Within r2SCAN meta-GGA, monazite-type calcium selenate is found to have an average volume per atom of 13 Å3/atom.

tetragonal Cu₄Se₄Ti (space group I4̄2m) was studied in r2SCAN meta-GGA, where its average volume per atom equals 20 Å3/atom.

rhombohedral CoF₆Mg (space group R3̄) was studied in r2SCAN+U, where its average volume per atom equals 11 Å3/atom.

Within r2SCAN meta-GGA, tetragonal strontium trisulfide (space group P4̄2₁m) is found to have an average volume per atom of 23 Å3/atom.

LiBaPO4 (space group P31c) was studied in r2SCAN meta-GGA, where its average volume per atom equals 14 Å3/atom.

rhombohedral ordered W₀.₅Mo₀.₅O₃ (space group R3m) was studied in r2SCAN meta-GGA, where its average volume per atom equals 14 Å3/atom.

KBiSe2 (space group R-3m) was studied in r2SCAN+rVV10, where its average volume per atom equals 30 Å3/atom. Experimentally, it has a volume of 30.22 Å³/atom (298 K, diffraction).

monoclinic MgO₄Te (space group P2/c) was studied in r2SCAN meta-GGA, where its average volume per atom equals 11 Å3/atom.

Within r2SCAN+rVV10, monoclinic Cu₂Te₃Zr (space group C2/m) is found to have an average volume per atom of 25 Å3/atom.

orthorhombic ordered Ba₀.₇₅Ca₀.₂₅O (space group Amm2) was studied in r2SCAN meta-GGA, where its average volume per atom equals 20 Å3/atom.

Within r2SCAN+rVV10, monoclinic CaCsPS₄ (space group P2₁/m) is found to have an average volume per atom of 27 Å3/atom.

Within r2SCAN meta-GGA, tetragonal CaLaPd (space group I4mm) is found to have an average volume per atom of 30 Å3/atom.

orthorhombic ordered InSe₀.₂₅S₀.₇₅ (space group Pmn2₁) was studied in r2SCAN+rVV10, where its average volume per atom equals 30 Å3/atom.

Within r2SCAN+rVV10, K2CuNbSe4 (space group Fddd) is found to have an average volume per atom of 28 Å3/atom.

hexagonal CFO₃Tl₃ (space group P6₃/m) was studied in r2SCAN meta-GGA, where its average volume per atom equals 18 Å3/atom. In experiments on CFO3Tl3 (P21/m), the volume is 18.27 Å³/atom (diffraction).

Within r2SCAN+U, rhombohedral CoCuLa₂O₆ (space group R3̄) is found to have an average volume per atom of 12 Å3/atom.

Within r2SCAN+U, Na5MnO4 (space group Pmn21) is found to have an average volume per atom of 13 Å3/atom.

CaTi2O5 (space group Pmmn) was studied in r2SCAN meta-GGA, where its average volume per atom equals 13 Å3/atom.

SiAs4Te7 (space group P-3m1) was studied in r2SCAN+rVV10, where its average volume per atom equals 27 Å3/atom.

Within r2SCAN meta-GGA, junitoite (CaZn₂Si₂O₇·H₂O) is found to have an average volume per atom of 11 Å3/atom. In the lab, CaZn2Si2O7·H2O (Aea2) shows a volume of 11.27 Å³/atom (293 K, diffraction).

Within r2SCAN meta-GGA, cubic K2LiAlF6 (space group Fm-3m) is found to have an average volume per atom of 12 Å3/atom. As measured, it has a volume of 12.06 Å³/atom (diffraction).

Within r2SCAN meta-GGA, rhombohedral BiS₃Sc (space group R3c) is found to have an average volume per atom of 24 Å3/atom.

Nb5Al2C3 (space group R-3m) was studied in r2SCAN meta-GGA, where its average volume per atom equals 14 Å3/atom.

tetragonal HfO₄Sr₂ (space group P4₂/ncm) was studied in r2SCAN meta-GGA, where its average volume per atom equals 15 Å3/atom.